DFT results

Mn4Al11 (P-1) by GGA-PBE → lattice constant a 5.025 Å, lattice constant b 5.045 Å, lattice constant c 8.769 Å, density 4.073 g/cm³, mean distance to the nearest neighbour 2.454 Å, shortest distance from Al to its first shell of neighbours 2.376 Å; vs expt.: a = 5.088, b = 8.844, c = 5.056 Å (single crystal, 295 K, single-crystal XRD, on the paper's own axes)
VHfTaS6 (P3m1) by PBE+D3(BJ) → lattice constant a 3.395 Å, lattice constant c 16.95 Å, density 5.918 g/cm³, mean distance to the nearest neighbour 2.453 Å, shortest distance from V to its first shell of neighbours 2.385 Å, longest distance from V to its first shell of neighbours 2.389 Å
In5PAs2Sb2 (Cm), under biaxial strain of -2.4% in the (010) plane by GGA-PBEsol → lattice constant a 14.23 Å, lattice constant b 4.485 Å, lattice constant c 10.50 Å, density 5.687 g/cm³, mean distance to the nearest neighbour 2.612 Å, shortest distance from As to its first shell of neighbours 2.597 Å
ordered Mg0.375Zn0.625O (P3m1), ordered P3m1 structure with 38% unlike-atom pairs by GGA-PBEsol → lattice constant a 3.255 Å, lattice constant c 20.61 Å, density 4.634 g/cm³, mean distance to the nearest neighbour 1.971 Å
Ba2ZrTiO6 (P4/mmm) by GGA-PBE → lattice constant a 4.153 Å, lattice constant c 8.235 Å, density 5.960 g/cm³, mean distance to the nearest neighbour 2.200 Å, shortest distance from Zr to its first shell of neighbours 2.076 Å, longest distance from Zr to its first shell of neighbours 2.155 Å
Sc5InN6 (C2/m) by GGA-PBEsol → lattice constant a 5.519 Å, lattice constant b 9.554 Å, lattice constant c 5.517 Å, density 5.132 g/cm³, mean distance to the nearest neighbour 2.202 Å, β of the conventional cell 109.5 °
Heusler MnCo2Ge by GGA-PBE → lattice constant a 5.732 Å, density 8.658 g/cm³, mean distance to the nearest neighbour 2.482 Å; vs expt.: a = 5.743 Å (Heusler)
Y2Co2In (P4/mbm) by GGA-PBE → lattice constant a 7.112 Å, lattice constant c 3.963 Å
Ga2AlAs3 (Cm), -1.5% uniaxial strain along [100] by GGA-PBE → lattice constant a 20.82 Å, lattice constant b 4.095 Å, lattice constant c 7.036 Å, density 4.575 g/cm³, mean distance to the nearest neighbour 2.477 Å, shortest distance from As to its first shell of neighbours 2.467 Å
RbCdBr3 (Pm-3m) by r²SCAN → lattice constant a 5.509 Å, density 4.347 g/cm³, mean distance to the nearest neighbour 2.983 Å, shortest distance from Cd to another atom 2.754 Å; vs expt.: RbCdBr3 (NH4CdCl3 type, Pnma): density = 4.68 g/cm³
TaNb5C2N4 (C2/m), under biaxial strain of -1.6% in the (010) plane by r²SCAN → lattice constant a 16.11 Å, lattice constant b 3.163 Å, lattice constant c 5.350 Å, density 9.371 g/cm³, mean distance to the nearest neighbour 2.168 Å, shortest distance from C to its first shell of neighbours 2.140 Å
BaZnOS (Cmcm), -3% uniaxial strain along [100] by r²SCAN → lattice constant a 3.835 Å, lattice constant b 13.12 Å, lattice constant c 6.131 Å, density 5.398 g/cm³, mean distance to the nearest neighbour 2.276 Å, shortest distance from S to its first shell of neighbours 2.299 Å; vs expt.: BaZnOS (Cmcm): a = 3.962, b = 12.854, c = 6.117 Å (240 K, diffraction, on the paper's own axes)
rock-salt ScSe (Fm-3m), +0.8% [111] uniaxial strain by GGA-PBE → lattice constant a 5.484 Å, density 4.990 g/cm³, mean distance to the nearest neighbour 2.742 Å, shortest distance from Se to its first shell of neighbours 2.742 Å, longest distance from Se to its first shell of neighbours 2.742 Å, mean transverse strain -0.296 %; vs expt.: unstrained ScSe (Fm-3m): a = 5.437 Å (diffraction)
WS2 (P63/mmc) by PBE+D3(BJ) → lattice constant a 3.153 Å, lattice constant c 12.13 Å, density 7.888 g/cm³, mean distance to the nearest neighbour 2.408 Å, shortest distance from S to its first shell of neighbours 2.408 Å, longest distance from S to its first shell of neighbours 2.408 Å; vs expt.: a = 3.153, c = 12.323 Å (2H, X-ray diffraction), density = 7.6 g/cm³
IrAl4 (C2/m), at 10 GPa by LDA → lattice constant a 8.721 Å, lattice constant b 2.808 Å, lattice constant c 6.378 Å, density 7.266 g/cm³, mean distance to the nearest neighbour 2.565 Å, mean distance from the Ir site to its 12 nearest neighbours 2.655 Å
ZrCo2 (Fd-3m) by GGA-PBEsol → lattice constant a 6.798 Å, density 8.842 g/cm³, mean distance to the nearest neighbour 2.542 Å; vs expt.: a = 6.935 Å (MgCu2 type), density = 8.46 g/cm³
Ca2ZnO3 (Immm) by GGA-PBE → lattice constant a 3.294 Å, lattice constant b 4.760 Å, lattice constant c 9.807 Å, density 4.181 g/cm³, mean distance to the nearest neighbour 2.270 Å, shortest distance from O to its first shell of neighbours 2.237 Å
Mn6AlGaC2 (Fm-3m), +0.8% uniaxial strain along [111] by GGA-PBE → lattice constant a 7.632 Å, density 6.730 g/cm³, mean distance to the nearest neighbour 2.064 Å, shortest distance from Al to its first shell of neighbours 2.689 Å, longest distance from Al to its first shell of neighbours 2.707 Å, mean transverse strain -0.230 %
YSc2InN4 (R3m), under biaxial strain of -2.4% in the (0001) plane by GGA-PBEsol → lattice constant a 3.203 Å, lattice constant c 32.05 Å, density 6.116 g/cm³, mean distance to the nearest neighbour 2.260 Å, shortest distance from In to its first shell of neighbours 2.288 Å, longest distance from In to its first shell of neighbours 2.313 Å
TiTa3NbC5 (Imm2), -0.75% [001] uniaxial strain by GGA-PBE → lattice constant a 3.163 Å, lattice constant b 4.447 Å, lattice constant c 15.64 Å, density 11.23 g/cm³, mean distance to the nearest neighbour 2.211 Å, shortest distance from Ta to its first shell of neighbours 2.206 Å
CsKPtF6 (F-43m), +3% [111] uniaxial strain by GGA-PBEsol → lattice constant a 8.745 Å, density 4.783 g/cm³, mean distance to the nearest neighbour 2.183 Å, shortest distance from F to its first shell of neighbours 1.951 Å, longest distance from F to its first shell of neighbours 1.952 Å, mean transverse strain -0.833 %
wurtzite ZnTe (P63mc) by GGA-PBE → lattice constant a 4.360 Å, lattice constant c 7.176 Å, density 5.426 g/cm³, mean distance to the nearest neighbour 2.675 Å, shortest distance from Te to its first shell of neighbours 2.675 Å, longest distance from Te to its first shell of neighbours 2.682 Å; vs expt.: a = 4.31, c = 7.09 Å (hexagonal high-temperature form, high-temperature form, above 430 C); ZnTe (cubic, F-43m): density = 5.636 g/cm³ (single crystal, 298 K)
LiNi2SbO4 (P4/nmm) by PBE+U → lattice constant a 6.841 Å, lattice constant c 4.449 Å
Cr3SnN (R-3m) by GGA-PBE → lattice constant a 5.593 Å, lattice constant c 6.865 Å, density 7.734 g/cm³, mean distance to the nearest neighbour 2.142 Å
TbNiAl4 (Cmcm) by GGA-PBE → lattice constant a 4.069 Å, lattice constant b 15.43 Å, lattice constant c 6.626 Å
YFe4Ni3O12 (Im-3) by PBE+U → lattice constant a 7.460 Å
GaAlSbBi (P3m1) by GGA-PBE → lattice constant a 4.460 Å, lattice constant c 7.355 Å, density 5.600 g/cm³, mean distance to the nearest neighbour 2.727 Å, shortest distance from Bi to its first shell of neighbours 2.752 Å, longest distance from Bi to its first shell of neighbours 2.786 Å
ordered In0.75Ga0.25As (R3m), under biaxial strain of -0.8% in the (0001) plane by r²SCAN → lattice constant a 4.210 Å, lattice constant c 41.84 Å, density 5.537 g/cm³, mean distance to the nearest neighbour 2.561 Å, shortest distance from Ga to its first shell of neighbours 2.452 Å, longest distance from Ga to its first shell of neighbours 2.543 Å
Nb2O5 (Pbam), +1% [010] uniaxial strain by r²SCAN → lattice constant a 5.404 Å, lattice constant b 12.49 Å, lattice constant c 3.546 Å, density 3.689 g/cm³, mean distance to the nearest neighbour 1.847 Å, shortest distance from Nb to its first shell of neighbours 1.793 Å; vs expt.: unstrained Nb2O5 (phase not stated): density = 4.55 g/cm³
YAgOTe (P3m1) by GGA-PBEsol → lattice constant a 4.010 Å, lattice constant c 6.435 Å, density 6.309 g/cm³, mean distance to the nearest neighbour 2.363 Å
Tl2SnCl6 (Fm-3m), external pressure of 1 GPa by GGA-PBEsol → lattice constant a 9.725 Å, density 5.345 g/cm³, mean distance to the nearest neighbour 2.656 Å, mean distance from the Tl site to its 12 nearest neighbours 3.438 Å; vs expt.: Tl2SnCl6 (K2PtCl6 type (J1_1), Fm-3m) at ambient pressure: a = 9.99 Å
rhombohedral LaGaO3 (R-3c) by GGA-PBE → lattice constant a 5.600 Å, lattice constant c 13.46 Å, density 6.992 g/cm³, mean distance to the nearest neighbour 2.087 Å; vs expt.: a = 5.543, c = 13.437 Å (trigonal); LaGaO3 (perovskite, Pnma): density = 7.208 g/cm³ (from unit-cell volume)